{"formula": "M'-TaYO4", "sg": "#13", "xc": "HSE06", "theoretical energy gap [eV]": 5.69, "experiment": "band gap 5.1 eV (powder, absorption edge and luminescence excitation)"}
{"formula": "rhombohedral rubidium lead fluoride RbPbF3", "sg": "#161", "xc": "r2SCAN", "hydrostatic piezoelectric coefficient dh [pC/N]": 6.3, "minimum principal piezoelectric strain coefficient for a field along the polar axis [pC/N]": -8.9, "largest shear piezoelectric strain constant [pC/N]": 122.7, "highest piezoelectric coupling k² for thickness-shear vibration [%]": 40.0}
{"formula": "tetragonal CaNa2SiO4", "sg": "#82", "xc": "r2SCAN, of the electrons alone, at long wavelengths", "refractive index n": 1.588, "birefringence δ": 0.032, "experiment": "CaNa2SiO4 (P213): refractive index 1.594 (powder, at 589 nm, grain immersion)"}
{"formula": "tetragonal calcium lead fluoride Ca2Pb7F18", "sg": "#136", "xc": "r2SCAN", "optical dielectric constant": 2.98, "frequency of the lowest-lying optical mode [cm-1]": 41, "maximum phonon frequency ω_max [cm-1]": 364}
{"formula": "trigonal ruthenium beryllium oxide Ru2BeO", "sg": "#156", "xc": "r2SCAN", "magnetization M [μB/atom]": 0.00}
{"formula": "orthorhombic strontium indium nitride Sr4In2N", "sg": "#65", "xc": "r2SCAN", "density [g/cm^3]": 4.69, "ΔE vs. competing phases [meV atom⁻¹]": -23, "crystal binding energy relative to isolated atoms [eV atom⁻¹]": 3.04, "density of states at the Fermi level [per eV per atom]": 0.42, "experiment": "Sr4In2N (tetragonal, I41/amd): density 4.69 g/cm³ (calculated from X-ray cell)"}
{"formula": "tetragonal CuNa5O2Te", "sg": "#123", "xc": "PBEsol", "optical dielectric constant": 3.97, "min ω_opt(Γ) [cm-1]": 92, "maximum zone-center phonon frequency with LO-TO splitting [cm-1]": 689, "frequency ω for in-phase motion of sodium and its periodic copies [cm-1]": 176}
{"formula": "rhombohedral AlGeS3", "sg": "#148", "xc": "r2SCAN+D4", "volume [Å³ per atom]": 19.9}
{"formula": "orthorhombic magnesium iron boride MgFeB4", "sg": "#65", "xc": "r2SCAN", "E_f [eV atom⁻¹]": -0.21}
{"formula": "orthorhombic SnCaSiS4", "sg": "#62", "xc": "r2SCAN+rVV10 with independent particles and HSE06's gap, where absorption reaches 1 per μm", "remark": "by direct transitions alone, 0.19 eV above the indirect gap", "photon energy at which the absorption coefficient reaches 1 μm⁻¹ [eV]": 3.36}
{"formula": "tetragonal neodymium rhenium silicide NdRe6Si2", "sg": "#139", "xc": "r2SCAN", "volume [Å³ per atom]": 16.4}
{"formula": "tetragonal sodium ruthenium arsenide NaRu2As2", "sg": "#139", "xc": "rev-vdW-DF2", "magnetization M [μB/atom]": 0.00}